First-principles data

With HSE06@PBE, we obtain for the (11-20) facet of Al2InP3 [P3m1] (8.0 Å film) a calculated VBM–CBM gap of 2.1 eV.
With rev-vdW-DF2, we obtain for a (111) film of ThTl3 (about 11 Å thick, with Lu for the outermost Th) a calculated VBM–CBM gap of 0.0 eV.
With optB86b-vdW, we obtain for B2 AuMg [Pm-3m] a calculated VBM–CBM gap of 0.0 eV.
Calculations on the (100) surface of Pb2SSe [P4/nmm] (4.3 Å film) with DFT (PBEsol) yield a calculated VBM–CBM gap of 1.6 eV. In the lab, bulk PbS0.5Se0.5 (alloy, Fm-3m) shows a band gap of 0.33 eV (300 K).
With HSE06@PBE, we obtain for a freestanding sheet of ordered W0.5Mo0.5O3 [Pmn2_1] (2 layers) a calculated VBM–CBM gap of 2.8 eV.
With DFT (PBE), we obtain for the (001) facet of rock-salt KF (8.1 Å film) a calculated VBM–CBM gap of 5.1 eV. In experiments on bulk KF (rocksalt, Fm-3m), the band gap is 10.7 eV.
With PBEsol0, we obtain for TaAsO5 [C2/c] a calculated VBM–CBM gap of 6.0 eV.
Calculations on Nowotny–Juza ZnLiP with DFT (PBEsol) yield a calculated VBM–CBM gap of 1.2 eV. In the lab, ZnLiP (F-43m) shows a band gap of 2.04 eV (half-Heusler).